DFT results

- LiTi₅C₄O₂ (P3̄m1): DFT (r2SCAN) mass per unit volume 4.60 g cm⁻³, energy above the convex hull of competing phases 1 meV atom⁻¹, cohesive energy 6.73 eV per atom, N(EF) 0.10 per eV per atom
- SrLaZrTaO₄N₂ (Pc): hybrid DFT (HSE06) static k value 61.8
- Zn₅BeSe₄Br₄ (P4̄2m): hybrid DFT (HSE06) volume per atom 27.1 Å³ per atom
- ReOsB₄ (P6̄m2): DFT (r2SCAN) mass per unit volume 12.87 g cm⁻³, energy above the convex hull of competing phases 7 meV atom⁻¹, cohesive energy 7.05 eV per atom, N(EF) 0.14 per eV per atom
- ScPd₅As (P4/mmm): DFT (r2SCAN) shear modulus 61 GPa, Young's modulus of elasticity 163 GPa
- TiV₂B₂N (Pmmn): DFT (r2SCAN) mass per unit volume 5.60 g cm⁻³, energy above the convex hull of competing phases 27 meV atom⁻¹, cohesive energy 6.43 eV per atom, N(EF) 0.37 per eV per atom
- Cu3H2 (R-3c), (10-17) surface: DFT (r2SCAN) WF 4.67 eV
- La₂Ti₂O₅S₂ (I4/mmm), gap: HSE06, wavelength: 589, thickness: 500: r²SCAN with independent particles and HSE06's gap, where absorption reaches 1 per μm (remark: 0.72 eV above the gap) photon energy at α = 1 × 10⁴ cm⁻¹ 2.79 eV
- TlLaO₂ (R3̄m): r²SCANh heat of formation -2.44 eV per atom
- AgBiHfTiO₆ (R3): DFT (r2SCAN) magnetic moment 0.00 Bohr magnetons per atom
- Cs3Y2ScSe3S3 (Cm): DFT (r2SCAN) mass per unit volume 4.43 g cm⁻³, energy above the convex hull of competing phases 18 meV atom⁻¹, cohesive energy 4.58 eV per atom
- Cs₂Tl₈Al₁₀HfGe₉O₄₀ (P4̄): hybrid DFT (HSE06) calculated electronic band gap 4.78 eV
- AlTe (aluminum monotelluride) (P3̄m1): hybrid DFT (HSE06) calculated direct gap Eg^dir 2.19 eV, calculated electronic band gap Eg with SOC included 1.44 eV
- Nb₂Zn₃Al₃ (Pmmm): DFT (PBEsol) mass per unit volume 6.42 g cm⁻³, energy above the convex hull of competing phases 28 meV atom⁻¹, N(EF) 0.29 per eV per atom
- NiGeSe (P2₁3): DFT (r2SCAN) shear modulus 71 GPa, Young's modulus of elasticity 175 GPa
- Ni₃In₂Sb (P6/mmm): DFT (r2SCAN) volume per atom 17.0 Å³ per atom
- Bi2O3 (Pa-3): DFT (r2SCAN) compression modulus 39 GPa [measured: Bi2O3 (alpha, monoclinic, P21/c): bulk modulus 85.4 GPa (powder, 300 K, high-pressure synchrotron XRD)]
- GdLu₃O₆ (R3): DFT (r2SCAN) (remark: the magnetic order is undecided) largest local moment 6.84 μ_B, saturation magnetization 0.58 T, energy of the lowest non-ferromagnetic order relative to the ferromagnetic state 0.0 meV per magnetic atom
- magnesium scandium sulfide thiospinel, temperature: 300: DFT (r2SCAN) lattice thermal conductivity along the most conductive direction at room temperature (BTE, r2SCAN) 10.31 W m-1 K-1, mean κ_lat at room temperature with no phonon–isotope scattering (r2SCAN phonon BTE) 10.37 W m-1 K-1, four-phonon scattering rate of heat-carrying phonons normalized to their total rate at room temperature (Boltzmann equation, r2SCAN functional) 6.4 %, κ-weighted median phonon MFP (r2SCAN, BTE, 300 K) 128.2 nm, lattice thermal conductivity along the a axis at room temperature from the Boltzmann transport equation with r2SCAN 10.31 W m-1 K-1, κL along b at room temperature (r2SCAN, phonon BTE) 10.31 W m-1 K-1
- Li₃Au₂Sn₂ (P4̄m2): DFT (r2SCAN) heat of formation -0.50 eV per atom
- MgAuZn (P4/nmm): DFT (r2SCAN) heat of formation -0.39 eV per atom
- YAg₃Se₃ (R3̄): HSEsol volume per atom 22.9 Å³ per atom
- Mg₂GeO₄ (magnesium orthogermanate) (Fd3̄m): hybrid DFT (HSE06) calculated direct gap Eg^dir 5.22 eV, calculated electronic band gap Eg with SOC included 5.21 eV [measured: Mg2GeO4 (spinel, Fd-3m): optical gap 5.1 eV (film, spectroscopic ellipsometry)]
- ZnInNS (R3m), carriers: electrons: HSE06 with spin-orbit coupling where it matters, over all directions average electron effective mass 0.16 m_e
- alpha-sodium trioxovanadate(V): DFT (r2SCAN) mass per unit volume 2.92 g cm⁻³, energy above the convex hull of competing phases -45 meV atom⁻¹, cohesive energy 5.36 eV per atom [measured: density 2.91 g/cm³ (α, monoclinic, single crystal, directly measured)]
- PaOs₃B (P6₃/mmc): r²SCAN+rVV10 heat of formation -0.33 eV per atom
- Re₃Ru₄Pt (P6̄m2): DFT (r2SCAN) 58.4 nm reflectivity calculated with time-dependent DFT 36.6 %, 30.4 nm reflectivity calculated with time-dependent DFT 0.85 %, absorption length at 58.4 nm (TDDFT) 3.8 nm, absorption length at 30.4 nm (TDDFT) 20.6 nm
- Y₃ZrO (Pm3̄m), (111) surface plane: DFT (r2SCAN) WF 3.65 eV
- PtGa₂GeS₄ (P1): DFT (r2SCAN) heat of formation -0.67 eV per atom
- hexagonal lithium peroxide: DFT (r2SCAN) heat of formation -1.53 eV per atom [measured: formation enthalpy -151.2 kcal/mol (298 K)]
- Lu₆TeO₁₂ (R3̄), temperature: 300: Boltzmann equation in r²SCAN r²SCAN-calculated mean κph at room temperature 5.5 W m-1 K-1, smallest principal value of the lattice thermal conductivity tensor at room temperature from the Boltzmann transport equation with r²SCAN 5.08 W m-1 K-1, κL anisotropy (max/min) at room temperature from the r²SCAN phonon BTE 1.26, mean fractional phonon linewidth at room temperature from r²SCAN Boltzmann transport calculations 1.70 %, wave-like tunneling fraction of the lattice thermal conductivity at room temperature from the Boltzmann transport equation with r2SCAN 6.24 %
- AuGaTe₂ (Ibam): DFT (r2SCAN) heat of formation -0.30 eV per atom